Computed values

In the lab, ZnSnO3 (R3c) shows a = 5.262, c = 14.003 Å (powder). We ran DFT (PBE) on ZnSnO3 (R3c) and found that its a is 5.350 Å, its cell parameter along the c axis is 14.22 Å, its theoretical density is 6.558 g/cc and its average nearest-neighbor distance is 2.034 Å.
When Ag₅FeF₈ (R3̄m) is calculated with PBE+U, the formation energy is -1.61 eV per atom.
When Sn₂Si₃C₅ (P3m1) is calculated with hybrid DFT (HSE06), the theoretical band gap Eg is 1.84 eV.
We ran DFT (r2SCAN) on Ta₂RuCo (P4/mmm) (remark: not the ground state) and found that its density of states within about 0.2 eV of the Fermi energy is 0.587 states/eV per atom, its ⟨vF⟩ is 3.695 10⁵ m/s, its spin polarization near the Fermi level is 34.85 % and its maximum local spin moment is 1.753 μ_B.
When InGaN₂ (P3m1) is calculated with PBE+D4, the Debye temperature from elastic constants is 454.9 K.
When CaGe2O5 (P-1) is calculated with HSE06@PBE, the theoretical lowest direct bandgap is 4.142 eV.
When BaNaP₆ (Cm) (shear strain of +2.25% between the [001] and [010] directions) is calculated with DFT (r2SCAN), the density of states within about 0.2 eV of the Fermi energy is 0.181 states/eV per atom, the E_strain is 0.430 meV per atom and the shear stress τ is 0.253 GPa.
We ran PET-OMat-S (machine-learned potential) on Co₉PtNi₂ (P4/mmm) ((001) biaxial strain, ε = +4.5%) and found that its E_strain is 26.64 meV per atom and its average in-plane normal stress (+ tensile, − compressive) is 7.756 GPa.
We ran GW (G0W0 from PBE) on monoclinic NaOH (uniaxial strain ε = +3% along [010]) and found that its theoretical lowest direct bandgap is 5.886 eV.
In experiments on InP (F-43m), the bulk modulus is 71 GPa (from measured elastic constants). We ran PW91 on cubic InP (F4̄3m) and found that its incompressibility is 60 GPa.
When Al4PAs2Sb (R3m) is calculated with DFT (PBEsol), the formation energy is -0.34 eV per atom.
When Hf3NbS8 (P2/m) (+3% uniaxial strain along [010], other dimensions held) is calculated with r2SCAN+D3(BJ) (remark: doubtful), the density of states within about 0.4 eV of the Fermi energy is 0.258 states/eV per atom.
We ran optB88-vdW on K₃Sb₂Cl₉ (P321) ((0001) biaxial strain, ε = -3%) and found that its theoretical band gap Eg is 2.35 eV.
We ran DFT (PBEsol) on Ta3VO10 (Cm) (remark: doubtful) and found that its harmonic average of the effective mass of holes over crystal directions is 1.743 mₑ.
When rocksalt YTe (Fm3̄m) is calculated with DFT (PBEsol) (remark: without LO-TO splitting), the highest phonon wavenumber at q = 0 (without LO–TO splitting) is 177 1/cm.
We ran PET-OMat-S (machine-learned potential) on Zr3Mo4CrN8 (P3m1) and found that its VRH shear modulus G is 142.4 GPa, its Hill-averaged Young's modulus is 362.0 GPa, its elastic stiffness constant C11 is 383.4 GPa, its elastic stiffness constant C12 is 135.5 GPa, its elastic stiffness constant C13 is 215.4 GPa and its elastic stiffness constant C33 is 550.6 GPa.
When WHf₃O₈ (P2/m) is calculated with DFT (r2SCAN), the formation energy is -3.31 eV per atom.
As measured, unstrained SiC (hexagonal, P63mc) has a static permittivity of 9.66. When wurtzite SiC ((0001) biaxial strain, ε = +1%) is calculated with DFT (PBE), the εs is 10.7.
We ran DFT (PBE) on YGa₂BN₄ (P3m1) (remark: doubtful: it includes the strain energy of another functional's geometry) and found that its formation energy is -0.57 eV per atom.
When Sr2HfSnO6 (P4/mmm) is calculated with DFT (PBEsol), the effective mass of electrons is 0.32 mₑ.
When Y₂Se₃ (Pnma) is calculated with rev-vdW-DF2, the distance from Y to its farthest first-shell neighbor is 2.979 Å.
We ran DFT (PBEsol) on K₂BiSbF₁₂ (Cmmm) (uniaxial strain ε = +1.5% along [100]) and found that its theoretical lowest direct bandgap is 3.202 eV.
When Na₂AgI₃ (P3̄m1) is calculated with DFT (r2SCAN), the lowest ω_opt(Γ) (< 0 if imaginary) is 38.11 1/cm.
When wurtzite GaN (P63mc) (+1.5% biaxial strain in the (0001) plane) is calculated with Stillinger-Weber (force field), the E_strain is 6.544 meV per atom and the average in-plane normal stress (+ tensile, − compressive) is 6.001 GPa.
We ran DFT (PBE) on Ti₂AuCuSi₄ (P4̄m2) (at 10 GPa) and found that its density of states within about 0.2 eV of the Fermi energy is 0.440 states/eV per atom.
We ran MACE-MPA-0 (machine-learned potential) on CuAlSb₂P₂ (C2) and found that its V/N is 21.7 Å³/atom.
Experimentally, LaNbO4 (C2/c) has a volume of 13.85 Å³/atom (diffraction). When LaNbO₄ (P4̄m2) is calculated with MACE-MPA-0+D3(BJ) (machine-learned potential), the V/N is 12.4 Å³/atom.
When Ni₈GeSi₇ (Pm) is calculated with DFT (PBE), the a is 5.233 Å, the unit cell dimension b is 3.356 Å, the cell parameter along the c axis is 11.30 Å, the theoretical density is 6.180 g/cc, the average nearest-neighbor distance is 2.296 Å and the β angle of the conventional unit cell is 90.04 °.
We ran SevenNet-0 (machine-learned potential) on TaNbP₂ (P3m1) (remark: doubtful: it relaxed to a cell whose proportions differ from the given one's by over 8%) and found that its formation energy is -0.30 eV per atom.
When SnSi₃ (P3m1) (uniaxially strained by +3.6% along [11̄00], zero transverse strain) is calculated with GFN1-xTB (tight binding) (remark: without LO-TO splitting), the highest phonon wavenumber at q = 0 (without LO–TO splitting) is 429 1/cm.
We ran GFN1-xTB (tight binding) on Ge7Si3 (R3m) (+4.5% uniaxial strain along [0001]) and found that its V/N is 24.2 Å³/atom.
In the lab, Ge (Fd-3m) shows a Young's modulus of 131.6 GPa (isotropic aggregate from single-crystal elastic constants). In the lab, Ge (diamond, Fd-3m) shows a shear modulus of 56.6 GPa (isotropic polycrystal average). When hexagonal-diamond Ge (P6₃/mmc) is calculated with CHGNet 0.3.0 (machine-learned potential), the VRH shear modulus G is 2.87 GPa, the Hill-averaged Young's modulus is 8.47 GPa, the elastic stiffness constant C11 is 54.12 GPa, the elastic stiffness constant C12 is 51.69 GPa, the elastic stiffness constant C13 is 49.40 GPa and the elastic stiffness constant C33 is 57.13 GPa.